First-principles data

Compound  Space group  expt.  Functional  Average volume per atom [Å³/atom]
wurtzite ZnO  -  volume = 11.90 Å³/atom (293 K, diffraction)  r²SCAN  11.9
Mg$_4$RhAg  P4/mmm  -  PET-OMAD-S (machine-learned potential)  17.7